formula, space group, system, functional, remark, result, experiment
Mg₂Ge₂PAs₃, "C2, monoclinic", -, r2SCAN, -, hole mass (harmonic mean over directions) 0.229 m_e, -
Ba₄SbCl₅, "Immm, orthorhombic", -, PBEsol, -, volume 37 Å³ per atom, -
LaNi₂Ga₂, "I4/mmm, tetragonal", -, r2SCAN, -, density of states within about 0.2 eV of the Fermi level 0.859 states/eV per atom, -
rock-salt PbTe, "Fm3̄m, cubic", -, r2SCAN+SOC, -, volume 35 Å³ per atom, volume 33.73 Å³/atom (diffraction)
MgZnSSe, R3m, "+3% biaxial strain in the (10-10) plane, other dimensions held", PBEsol, doubtful, static permittivity 9, -
Sc₂NiPd, "P4/mmm, tetragonal", -, rMS-RPBEl, -, mean Fermi velocity 6.018 10⁵ m/s, -
Ga₄AlPSb₄, "R3m, rhombohedral", -, r2SCAN+SOC, -, density of states within about 0.2 eV of the Fermi level 0.020 states/eV per atom, -
SnSi4C, Imm2, at 12 GPa, PBEsol, -, lowest optical phonon at the zone centre (negative if imaginary) 57.88 cm⁻¹, -
W₂CoRh, "Pmm2, orthorhombic", -, r2SCAN+rVV10, -, volume 14 Å³ per atom, -
GaAl₂N₃, "Immm, orthorhombic", "biaxial ε_∥ = -0.75%, (010) plane", evGW0@r2SCAN, -, calculated smallest direct gap 4.870 eV, "GaAl2N3 (alloy, P63mc): band gap 4.87 eV (film, optical transmittance and reflectance)"
TiAuAl, "P6̄m2, hexagonal", -, EAM (force field), doubtful: it relaxed to a cell whose proportions differ from the given one's by over 8%, volume 18 Å³ per atom, -
ZnHgTi2O6, R3, +1.2% uniaxial strain along [0001], HSE06, -, calculated smallest direct gap 4.022 eV, -